1. CuGaSSe (P-6m2): PBE+D3(BJ) calculated density 4.725 g/cm^3, mean distance to the closest neighbouring atom 2.324 Å, length of lattice vector a 3.675 Å, c-axis lattice parameter 14.68 Å, average Cu-site bond length (4 nearest neighbors) 2.342 Å
2. VWSi4 (F222): LDA calculated density 7.494 g/cm^3, mean distance to the closest neighbouring atom 2.480 Å, length of lattice vector a 4.513 Å, b-axis lattice constant 8.034 Å, c-axis lattice parameter 8.485 Å, average V-site bond length (14 nearest neighbors) 2.742 Å
3. CoTe<sub>2</sub> (P-3m1): rev-vdW-DF2 calculated density 7.780 g/cm^3, mean distance to the closest neighbouring atom 2.546 Å, length of lattice vector a 3.760 Å, c-axis lattice parameter 5.477 Å, average Co-site bond length (6 nearest neighbors) 2.546 Å [observed: a = 3.791, c = 5.417 Å (powder X-ray diffraction); CoTe2 (marcasite, Pnnm): density = 8 g/cm³ (from X-ray cell)]
4. PdPt2Se3 (Cmc21): GGA-PBE calculated density 10.51 g/cm^3, mean distance to the closest neighbouring atom 2.570 Å, length of lattice vector a 3.816 Å, b-axis lattice constant 21.39 Å, c-axis lattice parameter 5.678 Å, average Se-site bond length (6 nearest neighbors) 2.707 Å
5. fcc Ti: GGA-PBE calculated density 4.584 g/cm^3, mean distance to the closest neighbouring atom 2.905 Å, length of lattice vector a 4.109 Å, average Ti-site bond length (12 nearest neighbors) 2.905 Å [observed: Ti (fcc, Fm-3m): a = 4.116 Å (film, nanostructure, nanocrystalline, ECR plasma sputtered on NaCl, X-ray and electron diffraction); Ti (hex, P63/mmc): density = 4.51 g/cm³]
6. ordered MgSn<sub>0.5</sub>Si<sub>0.5</sub>P<sub>2</sub> (C2): GGA-PBE calculated density 2.850 g/cm^3, mean distance to the closest neighbouring atom 2.383 Å, length of lattice vector a 12.44 Å, b-axis lattice constant 5.834 Å, c-axis lattice parameter 11.61 Å, β (conventional cell) 117.9 degrees
7. Sn<sub>3</sub>SSe<sub>2</sub> (P-3m1): GGA-PBEsol calculated density 6.703 g/cm^3, mean distance to the closest neighbouring atom 2.910 Å, length of lattice vector a 5.111 Å, c-axis lattice parameter 5.981 Å, mean first-shell distance ⟨R⟩ for the Sn site 3.239 Å
8. hexagonal diamond Si (P63/mmc): GGA-PBEsol calculated density 2.319 g/cm^3, mean distance to the closest neighbouring atom 2.351 Å, length of lattice vector a 3.830 Å, c-axis lattice parameter 6.332 Å, average Si-site bond length (4 nearest neighbors) 2.355 Å [observed: a = 3.8, c = 6.28 Å (δ, hP4, metastable, decompressed from β-Si); Si (diamond, Fd-3m): density = 2.329 g/cm³ (300 K)]